DFT results

| Compound | Space group | System | Method | Remark | Result | experimental value |
|---|---|---|---|---|---|---|
| Ti2CoGa | F-43m, No. 216 | - | MS2 | doubtful: it includes the strain energy of another functional's geometry | ΔE_f -0.32 eV atom⁻¹ | - |
| SrZnCl4 | I41/a | - | optB88-vdW | - | ΔE_f -2.10 eV atom⁻¹ | - |
| delta′-Ti2N | I41/amd | -1% biaxial strain in the (100) plane | SOGGA11 | - | V/N 12.7 Å³/atom | unstrained Ti2N (I41/amd): volume = 12.58 Å³/atom (diffraction) |
| HfZr2B6 | P6/mmm | - | PBEsol | - | lowest optical-branch frequency at the BZ center (negative for an imaginary mode) 203.6 cm⁻¹; ρ_ph(300 K) in the ab plane 4.550 uOhm cm; phonon-limited electrical resistivity ρ_c at 300 K 5.655 uOhm cm; electron-phonon mass enhancement parameter λ 0.117; electron mean free path at 300 K 49.01 nm | - |
| Ta2Mo3IrAl2 | P4mm, No. 99 | - | r2SCAN | - | density 11.78 g/cc; avg. NN distance r_NN 2.722 Å; lattice constant a 3.280 Å; c 11.74 Å; ⟨d_NN⟩ (Mo site, 14-fold coordination) 2.922 Å | - |
| HfV2Al2In2 | Imm2 | - | PET-OMat-S (machine-learned potential) | - | K_0 111 GPa | - |
| K3In2Cl5 | I4/mmm | - | PBEsol | without LO-TO splitting | ω_max(Γ) 173 cm⁻¹ | - |
| AgBiOTe | P4/nmm, No. 129 | - | SevenNet-l3i5 (machine-learned potential) | - | V/N 21.8 Å³/atom | - |
| dreyerite (BiVO4) | - | +1.6% uniaxial deformation along [100] | mTASK | - | computed direct band gap 3.475 eV | - |
| GaAlInB2N5 | Cm, No. 8 | (001) biaxial strain, ε = -0.8% | r2SCAN | - | E_strained − E_unstrained 1.621 meV atom⁻¹; ⟨σ_∥⟩ (tension positive) -3.486 GPa | - |
| Ga3GeCN3 | Pm | - | PBEsol | - | static dielectric constant κ 10.9 | - |
| SrPbSO6 | P312 | - | vdW-DF2 | without LO-TO splitting | ω_max(Γ) 627 cm⁻¹ | - |